First-principles data

| crystal | symmetry | case | functional | remark | net magnetization [Bohr magnetons per atom] | experimental value |
|---|---|---|---|---|---|---|
| tetragonal Fe2CoNi(110) surface | No. 123 | 4.1 Å thick | DFT (PBE) | - | 2.07 | - |
| CsCl-type CoFe(110) surface | - | 9.9 Å thick | DFT (PBE) | - | 2.21 | - |
| hexagonal RhCo(10-10) surface | No. 194 | 4.5 Å thick | vdW-DF2 | - | 1.27 | - |
| Na2CeYSe4 | C2/m | - | r2SCAN meta-GGA | - | 0.12 | - |
| monoclinic CoCu4(100) surface | No. 12 | 7.3 Å thick | DFT (PBEsol) | - | 0.31 | - |
| orthorhombic FeNiB2(110) surface | No. 38 | 6.2 Å thick | DFT (PBEsol) | - | 0.12 | - |
| PtNi2 | I4/mmm | (100) surface, 5.3 Å film | DFT-LDA | - | 0.62 | - |
| 1T-CrTe2 | No. 164 | - | vdW-DF-C09 | - | 0.81 | saturation moment per atom = 0.5667 μB |
| L10 NiFe | - | - | DFT (PBEsol) | - | 1.62 | NiFe (alloy, Fm-3m): saturation moment per atom = 1.64 μB (magnetic induction) |
| LiCoF4 | P21/c | (010) surface, 7.2 Å film | HSE06 hybrid DFT | not the ground state | 0.56 | - |
| rocksalt CrTe(001) surface | - | 11.4 Å thick | BLYP | - | 2.00 | - |
| rhombohedral NiTiCl6 | No. 146 | two-dimensional (2D) nanosheet, 2 ML | rev-vdW-DF2 | - | 0.25 | - |
| tetragonal SrCo2As2(101) surface | No. 139 | 7.4 Å thick | r2SCAN meta-GGA | - | 0.06 | - |
| trigonal SrMn2As2 | No. 164 | - | DFT (PBE) | not the ground state | 1.06 | - |
| rhombohedral FeCl2 | No. 166 | two-dimensional (2D) nanosheet, layer number N = 1 | DFT (PBE) | - | 1.33 | - |
| IrPt | - | (010) thin film, thickness of about 8 Å, with substitution of the outermost Ir by Ni | LDA (VWN) | - | 0.00 | - |